Within SevenNet-l3i5 (machine-learned potential), Mn$_{2}$Fe$_{2}$PdNi$_{11}$ (Amm2) is found to have an average volume per atom of 11.4 Å3/atom.
Within WC, MgCdNiO$_{3}$ (Cmcm) is found to have a near-Fermi-level density of states (DOS, window half-width ≈ 0.4 eV) of 0.284 states/eV per atom, a spin polarization near E$_{F}$ of -48.32 % and a largest atomic spin magnetic moment of 1.258 Bohr magnetons.
VMnFe$_{4}$ (P6$_{3}$mc) was studied in SevenNet-0 (machine-learned potential), where its elastic modulus C$_{44}$ equals 41.70 GPa, its Voigt-Reuss-Hill Poisson ratio ν$_{VRH}$ equals 0.326, its speed of sound (longitudinal, polycrystalline) equals 5.529 km/s, its polycrystalline transverse sound velocity equals 2.809 km/s and its Debye temperature derived from elastic moduli equals 412.5 K.
SrIBr (P4/nmm) (at 1.5 GPa) was studied in PBE+D3, where its average volume per atom equals 36.6 Å3/atom.
MgZn$_{5}$S$_{6}$ (P3m1) was studied in BLYP+D3, where its calculated E$_{g}$ equals 2.40 eV.
Within PBE+D3(BJ), TaSnSe$_{4}$ (P$\bar{6}$m2) is found to have a formation energy from the elements of -0.42 eV/atom.
ZrW2 (Fd-3m) (-3.6% biaxial strain in the (001) plane, other dimensions held) was studied in EAM (force field), where its lowest optical phonon frequency at Γ (imaginary shown as negative) equals 79.78 cm^-1.
Ca$_{3}$Zn$_{4}$As$_{4}$ (Immm) (at 10 GPa) was studied in PBEsol, where its average volume per atom equals 17.7 Å3/atom.
ordered Sn$_{0.125}$Ge$_{0.75}$Si$_{0.125}$ (Cm) (+3% biaxial strain in the (001) plane, other dimensions held) was studied in GFN1-xTB (tight binding), where its near-Fermi-level density of states (DOS, window half-width ≈ 0.2 eV) equals 0.062 states/eV per atom, its elastic strain energy equals 19.98 meV per atom and its direction-averaged in-plane stress σ$_{ip}$ (positive for tension) equals 3.937 GPa.
In the lab, LiCl (Fm-3m) shows a highest zone-centre phonon of 201 cm⁻¹ (film, far-infrared transmission). rock-salt LiCl (Fm-3m) was studied in PBEsol (remark: doubtful; without LO-TO splitting), where its highest phonon wavenumber at q = 0 (without LO–TO splitting) equals 209 cm^-1.
Within PBE, a two-dimensional structure of PtPdS$_{4}$ is found to have a m$_{e}$* of 0.41 m_0.
Ag$_{4}$Sn (Ccce) was studied in MACE-MPA-0 (machine-learned potential) (remark: without LO-TO splitting), where its highest phonon wavenumber at q = 0 (without LO–TO splitting) equals 161 cm^-1.
Within r²SCAN, Na2Sb4O11 (R-3c) (+2% biaxial strain in the (10-10) plane, other dimensions held) is found to have an elastic strain energy of 9.552 meV per atom and a direction-averaged in-plane stress σ$_{ip}$ (positive for tension) of 6.569 GPa.
TaMoSe$_{3}$Te (P3m1) was studied in rVV10, where its average volume per atom equals 23.3 Å3/atom.
Within LDA, In$_{2}$GaSb$_{3}$ (Imm2) is found to have a lowest optical phonon frequency at Γ (imaginary shown as negative) of 41.70 cm^-1.
Pb2HfTiO6 (I4/m) (+0.8% biaxial strain in the (001) plane) was studied in PET-MAD-S 1.6+D3(BJ) (machine-learned potential), where its elastic strain energy equals 1.501 meV per atom and its direction-averaged in-plane stress σ$_{ip}$ (positive for tension) equals 2.297 GPa.
Experiment gives unstrained TaPbSe2 (P-6m2) a volume of 23.96 Å³/atom (diffraction). Within SevenNet-l3i5 (machine-learned potential), TaPbSe$_{2}$ (P$\bar{6}$m2) (-1% uniaxial strain along [11-20]) is found to have an average volume per atom of 24.7 Å3/atom.
Within PBEsol, Pb$_{2}$Hg$_{3}$Te$_{5}$ (I$\bar{4}$m2) is found to have an average volume per atom of 39.0 Å3/atom.
antifluorite Li$_{2}$Se was studied in PBE (remark: without LO-TO splitting), where its highest phonon wavenumber at q = 0 (without LO–TO splitting) equals 338 cm^-1.
BaSrTi$_{2}$O$_{6}$ (R3m) was studied in rSCAN, where its m$_{e}$* equals 0.79 m_0.
Within LDA, LaY (P$\bar{6}$m2) (at 4 GPa) is found to have an average volume per atom of 28.7 Å3/atom.
WTi$_{3}$Si$_{4}$ (Pmm2) was studied in PBEsol (remark: doubtful: it includes the strain energy of another functional's geometry), where its formation energy from the elements equals -0.47 eV/atom.
Ru2Cu3Al5 (P4/mmm) was studied in PBE, where its average volume per atom equals 13.5 Å3/atom.
Within PBE, Co$_{3}$Al (Immm) is found to have a calculated E$_{g}$ of 0.00 eV.